Computed values

HSE06 hybrid DFT predicts that Sm₄Fe₃GeO₁₂ [P1̄] (remark: 4f moments left out) has a net spin moment of 0.20 μB per atom.
HSEsol gives CsAg₃S₂ [P3̄m1] a net spin moment of 0.00 μB per atom.
rev-vdW-DF2 gives PdRhSe₂I₂ [C2/m] a net spin moment of 0.00 μB per atom.
r²SCAN+rVV10 predicts that Ac₂HfSe₄S [Pbam] has a net spin moment of 0.00 μB per atom.
r2SCAN meta-GGA gives ZrCr₂B₆ [P6/mmm] a net spin moment of 0.00 μB per atom.
r²SCAN+rVV10 predicts that Sr2HfS4 [I4/mmm] has a net spin moment of 0.00 μB per atom.
r2SCAN meta-GGA predicts that Mn₂SiN₃ [Cc] has a net spin moment of 0.00 μB per atom.
r²SCANh predicts that KNbTeO₆ [Pnma] has a net spin moment of 0.00 μB per atom.
r2SCAN meta-GGA predicts that Co₂AlSi [Fm3̄m] has a net spin moment of 0.31 μB per atom.
When MnPdGe (P-62m) is measured, the net moment is 1.17 μB/atom (at 6 K). r2SCAN meta-GGA gives MnPdGe [P4/nmm] a net spin moment of 1.17 μB per atom.
r2SCAN meta-GGA predicts that Mg₂Rh₄Sn₃ [R3̄m] has a net spin moment of 0.00 μB per atom.
DFT (PBE) gives HfFe2Si2 [Pbcm] a net spin moment of 0.00 μB per atom.
r²SCAN+U gives Dy₂NiO₄ [Pbam] (remark: 4f moments left out) a net spin moment of 0.00 μB per atom.
r²SCANh predicts that CuIrS₃ [Cmc2₁] has a net spin moment of 0.00 μB per atom.
HSE06 hybrid DFT predicts that BeB₂O₄ [P1̄] has a net spin moment of 0.00 μB per atom.
r²SCAN+rVV10 predicts that Y₇As₃Te₃Cl₆ [Cm] has a net spin moment of 0.00 μB per atom.
r²SCAN+rVV10 gives Cs₂Fe₅O₉ [P3̄m1] a net spin moment of 0.00 μB per atom.
DFT (PBE) gives AgCuF₃ [Pnma] a net spin moment of 0.00 μB per atom.
r²SCAN+D4 predicts that PNH₄ [P4₁] has a net spin moment of 0.00 μB per atom.
HSEsol predicts that CdGeN2 [I-42d] has a net spin moment of 0.00 μB per atom.
DFT (PBE) predicts that Li2MgZn [F-43m] has a net spin moment of 0.00 μB per atom.
r2SCAN meta-GGA gives Be₂BrF₃ [P2₁] a net spin moment of 0.00 μB per atom.
r2SCAN meta-GGA gives Cs₂H₁₇ [P3] a net spin moment of 0.00 μB per atom.
HSE06+D3 gives PbFCl-type SrIF a net spin moment of 0.00 μB per atom.